Within r2SCAN meta-GGA, Ag8Au(BC4N4)7(CN)4 (space group Cm, no. 8) is found to have an energy of formation of 0.35 eV per atom. Within r2SCAN meta-GGA, sodalite-type Sr4Al6WO16 (space group I-43m, no. 217) is found to have an energy of formation of -3.21 eV per atom. Co2PtTe6 (cobalt platinum telluride) (space group P-31m, no. 162) was studied in r²SCAN+rVV10, where its energy of formation equals -0.26 eV per atom. NaAlSe2 (sodium aluminum selenide) (space group I4/mcm, no. 140) was studied in r²SCAN+rVV10, where its energy of formation equals -1.21 eV per atom. Tl3Co(NO2)6 (thallous cobaltinitrite) (space group Fm-3, no. 202) was studied in r²SCAN+rVV10, where its energy of formation equals -0.55 eV per atom. Within r2SCAN meta-GGA, Cu6Zn3As4S12 (space group P1, no. 1) is found to have an energy of formation of -0.44 eV per atom. Hf4NiSi (hafnium nickel silicide) (space group P4/mcc, no. 124) was studied in r2SCAN meta-GGA, where its energy of formation equals -0.52 eV per atom. Within r2SCAN meta-GGA, layered perovskite SRO214 (no spin) is found to have an energy of formation of -2.33 eV per atom. Within r2SCAN meta-GGA, Heusler Co2TiSn (space group Fm-3m) is found to have an energy of formation of -0.37 eV per atom. When it is measured, the formation enthalpy is -154 kJ/mol (powder, 298 K, high-temperature direct synthesis calorimetry). the Nb-Cu compound NbCu (space group Pmmn, no. 59) was studied in r²SCAN+rVV10, where its energy of formation equals 0.12 eV per atom. NaSbS2 (sodium metathioantimonite) (space group C2/m, no. 12) was studied in r2SCAN meta-GGA, where its energy of formation equals -0.78 eV per atom. ordered Zr0.5Ti0.5Se2 (space group P2/m, no. 10) was studied in r²SCAN+rVV10, where its energy of formation equals -1.42 eV per atom. Within HSEsol, SnO2 (stannic oxide) (space group P3_221, no. 154) is found to have an energy of formation of -1.36 eV per atom. Experimentally, SnO2 (rutile, P42/mnm) has a formation enthalpy of -138.8 kcal/mol. Within r2SCAN meta-GGA, CaZn4S5 (calcium zinc sulfide) (space group P3m1, no. 156) is found to have an energy of formation of -1.15 eV per atom. Within r2SCAN meta-GGA, ZrPd2Cu (space group I4/mmm) is found to have an energy of formation of -0.62 eV per atom. Ho4In3 (space group R-3) was studied in r²SCAN+rVV10, where its energy of formation equals -0.54 eV per atom. the Nd-Pd-Sn compound Nd3Pd5Sn5 (space group C2/m, no. 12) was studied in r2SCAN meta-GGA, where its energy of formation equals -0.84 eV per atom. Be16Si16SbAs15P16 (space group P1) was studied in r²SCANh, where its energy of formation equals -0.37 eV per atom. Within r2SCAN meta-GGA, W3NiB3 (tungsten nickel boride) (space group Cmcm, no. 63) is found to have an energy of formation of -0.44 eV per atom. Within r²SCAN+rVV10, Nd2N (neodymium nitride) (space group R-3m, no. 166) is found to have an energy of formation of -1.07 eV per atom. RbBa8Ag7Te8F8 (space group I-4m2, no. 119) (no spin) was studied in r²SCAN+rVV10, where its energy of formation equals -2.21 eV per atom. GeMoO2 (space group P-1) (no spin) was studied in r2SCAN meta-GGA, where its energy of formation equals -1.38 eV per atom. Within r2SCAN meta-GGA, Sc30Ti6N36Cl (space group P1, no. 1) (no spin) is found to have an energy of formation of -2.01 eV per atom. the Hf-Os-Al compound Hf6Os7Al16 (space group Fm-3m, no. 225) was studied in r2SCAN meta-GGA, where its energy of formation equals -0.60 eV per atom.